Computed values

Calculations on ordered AgNbSe0.5S2.5 (space group Cm) (at 3 GPa) with OFR2 yield a computed bandgap energy of 0.00 eV.

With GW (G0W0@r2SCAN), we obtain for Ca2ScAsO6 (space group Fm-3m) a computed bandgap energy of 6.52 eV.

In experiments on unstrained ZrB12 (Fm-3m), the band gap is 0 eV (a metal, no gap). With OFR2, we obtain for ZrB12 (space group Fm-3m) (-1% biaxial strain in the (001) plane) a computed bandgap energy of 0.00 eV.

As measured, unstrained CdMnTe2 (alloy, F-43m) has a band gap of 2.1 eV (293 K, optical absorption edge). Calculations on CdMnTe2 (space group Cm) (+2% biaxial strain in the (001) plane) with PBEsol yield a computed bandgap energy of 0.90 eV.

Calculations on In2Ga4Te5Se (space group Cm) (-3% biaxial strain in the (010) plane) with OFR2 yield a computed bandgap energy of 0.88 eV.

Calculations on PbSn2Se3 (space group Immm) (+0.75% biaxial strain in the (001) plane) with HSE06 yield a computed bandgap energy of 0.00 eV.

With HSE06, we obtain for Mn2Co4AlSn (space group R-3m) (on the lattice of Mn2Co4AlGe) a computed bandgap energy of 0.00 eV.

With SOGGA11, we obtain for TaV5Nb (space group P-1) (at 20 GPa) a computed bandgap energy of 0.00 eV.

With PBEsol, we obtain for HfSn7B4N4 (space group Cm) a computed bandgap energy of 0.00 eV.

Calculations on NbAu5 (space group Cmmm) (-1% biaxial strain in the (001) plane) with r2SCAN yield a computed bandgap energy of 0.00 eV.

With TPSS, we obtain for AgGaSe2O8 (space group C2/m) (+2.4% uniaxial strain along [001]) a computed bandgap energy of 1.63 eV.

With PBEsol, we obtain for ordered Cd0.6Zn0.4Te0.8Se0.2 (space group Cm) (at 6 GPa) a computed bandgap energy of 0.91 eV.

In experiments on LiNbO3 (R3c), the optical gap is 3.8 eV (single crystal, approximate, absorption edge at 330 nm). With evGW@r2SCAN, we obtain for trigonal LiNbO3 a computed bandgap energy of 5.72 eV.

Calculations on Mg4NiPtS8 (space group C2/m) (-0.8% uniaxial strain along [100]) with PBEsol yield a computed bandgap energy of 0.00 eV.

With HSE06, we obtain for NbAg4 (space group C2/m) a computed bandgap energy of 0.00 eV.

Calculations on SrH2S2 (space group P-3m1) with revPBE0 yield a computed bandgap energy of 5.42 eV.

With BLYP, we obtain for SrRhO3 (space group Imma) a computed bandgap energy of 0.00 eV.

With N12, we obtain for Ga7P2As2Sb3 (space group R3m) a computed bandgap energy of 0.00 eV.

With HSE06, we obtain for HfWN2 (space group P-6) (-1.6% biaxial strain in the (10-10) plane) a computed bandgap energy of 0.00 eV.

With LDA, we obtain for LaZn2GeC (space group Cmcm) (+0.8% biaxial strain in the (001) plane) a computed bandgap energy of 0.00 eV.

With RS-DDH, we obtain for C24H16F4I2N2 (space group P-1) (-1.2% uniaxial strain along [010]) (remark: doubtful: the cells may differ in a second way, such as a distortion that only some of them made, so their differences needn't come from the stated change) a computed bandgap energy of 5.52 eV.

With HSE06, we obtain for Fe8Li3ZnGe4 (space group I4/mmm) (remark: doubtful: the cell isn't fully relaxed) a computed bandgap energy of 0.00 eV.

With LDA, we obtain for Pb3In2O5Se (space group P4/mmm) a computed bandgap energy of 0.00 eV.

With TASK, we obtain for Rb2K2ZnP2 (space group R-3m) (+3.6% uniaxial strain along [1-100]) a computed bandgap energy of 2.81 eV.

Calculations on CdVF6 (space group Fm-3m) (spins alternating (111) planes) with r2SCAN (remark: doubtful: the run may have ended in a false, metastable or unconverged electronic or spin state) yield a computed bandgap energy of 0.00 eV.

Calculations on NaGaO2 (space group P63/mmc) with HSE06 (remark: doubtful: differences from other cells or methods may come from unequal k-meshes, smearings or other settings) yield a computed bandgap energy of 2.60 eV.

With HSE06, we obtain for La2YBiTe2 (space group Imm2) (-1.2% uniaxial strain along [001]) a computed bandgap energy of 0.00 eV.

With GW (G0W0@PBE), we obtain for Ba2PbTiO6 (space group Fm-3m) a computed bandgap energy of 2.55 eV.

With r2SCAN, we obtain for HgSb2SeSCl2 (space group Cm) (+2% biaxial strain in the (100) plane, other dimensions held) a computed bandgap energy of 1.36 eV.

Calculations on C3Br6 (space group P-1) with SOGGA yield a computed bandgap energy of 2.18 eV.

With HSE06, we obtain for LiIn5S4Se4 (space group P-42m) (-1% uniaxial strain along [110]) a computed bandgap energy of 2.11 eV.

Calculations on ScTaPt4Ga2 (space group P-6m2) (at 6 GPa) with HSE06 yield a computed bandgap energy of 0.00 eV.